Compound  Symmetry  Case  lab value  Functional  Remark  Highest optical phonon frequency at Γ [cm-1]
ordered BeZn0.5Cd1.5O3  P1, #1  -  -  SevenNet-0+D3(BJ) (machine-learned potential)  without LO-TO splitting  776
rock-salt CdO  -  +1.6% strain along [110], no Poisson relaxation  unstrained CdO (rocksalt, Fm-3m): highest zone-centre phonon = 262 cm⁻¹ (infrared measurements)  DFT (PBE)  without LO-TO splitting  235
CaZn5O6  Cm, #8  -  -  MACE-MPA-0 (machine-learned potential)  without LO-TO splitting  520
CoAuB2  Amm2  -  -  MACE-MPA-0 (machine-learned potential)  without LO-TO splitting  698
ZrSiO4  F-43m, #216  -  ZrSiO4 (zircon, tetragonal, I41/amd): highest zone-centre phonon = 1008 cm⁻¹ (Raman spectroscopy)  DFT (PBE)  without LO-TO splitting  1034
Fe7Mn  Cmmm  -  -  PET-OMat-S (machine-learned potential)  without LO-TO splitting  310
Li2MgSb2O7  I4/mmm, #139  -  -  SevenNet-l3i5+D3(BJ) (machine-learned potential)  without LO-TO splitting  836
ordered Cd0.5Hg0.5S0.5Te0.5  R3m, #160  -  -  PET-OMat-S (machine-learned potential)  without LO-TO splitting  240
KBaZrNbO6  F-43m, #216  (001) in-plane biaxial strain of +1.6%, no out-of-plane cell relaxation  -  DFT (PBEsol)  without LO-TO splitting  798
Pb5CdTe6  C2/m, #12  +4.5% strain along [010], no Poisson relaxation  -  DFT (PBE)  without LO-TO splitting  110
ordered Mg0.25Hg0.25Zn0.5Te  P-4m2, #115  ε_[100] = -0.75%, uniaxial  -  r2SCAN meta-GGA  without LO-TO splitting  285
In2GaAsSb2  P3m1, #156  pressurized to 1.5 GPa  -  PET-OMat-S+D3(BJ) (machine-learned potential)  without LO-TO splitting  218
Sn3SSe2  P-3m1  on the lattice of Pb3SSe2  -  DFT-LDA  without LO-TO splitting  190
anti-CdI2-type Ti2O  -  -4.5% equibiaxial strain in (0001)  -  PET-OMAD-S (machine-learned potential)  without LO-TO splitting  546
Li4BN2Cl  P4/mmm, #123  -  -  PET-OMAD-S (machine-learned potential)  without LO-TO splitting  1656
zinc-blende InP  -  -  highest zone-centre phonon = 305 cm⁻¹ (zinc blende, single crystal, 300 K, Raman scattering)  r2SCAN meta-GGA  without LO-TO splitting  295
ordered Ge0.25Si0.75  P-4m2, #115  -3% equibiaxial strain in (100)  Ge0.25Si0.75 (diamond-type random alloy, Fd-3m): highest zone-centre phonon = 502 cm⁻¹ (film, 300 K, Raman scattering)  GFN1-xTB (tight binding)  without LO-TO splitting  476
Ga5AlP6  C222, #21  -  -  DFT (PBEsol)  without LO-TO splitting  441
YInAl2O6  P-3m1, #164  using the ScInAl2O6 cell parameters  -  DFT (PBEsol)  without LO-TO splitting  835
ordered Si0.5Ge0.5  P-6m2, #187  -0.5% equibiaxial strain in (10-10)  Si0.5Ge0.5 (diamond-type random alloy, Fd-3m): highest zone-centre phonon = 490 cm⁻¹ (film, 300 K, Raman scattering)  MACE-MPA-0 (machine-learned potential)  without LO-TO splitting  400
rhombohedral Bi  R-3m  +1.5% biaxial strain in the (0001) plane, other dimensions held  unstrained Bi (A7, R-3m): highest zone-centre phonon = 2.9 THz (A1g mode, pump-probe coherent phonon)  DFT (PBEsol)  without LO-TO splitting  96
Cd3SSeTe  Imm2, #44  -  -  PET-OMAD-S (machine-learned potential)  without LO-TO splitting  246
PdTe2  Pa-3, #205  pressurized to 4 GPa  -  DFT (PBE)  without LO-TO splitting  169
TaOS  Cmmm, #65  -  -  CHGNet 0.3.0 (machine-learned potential)  without LO-TO splitting  544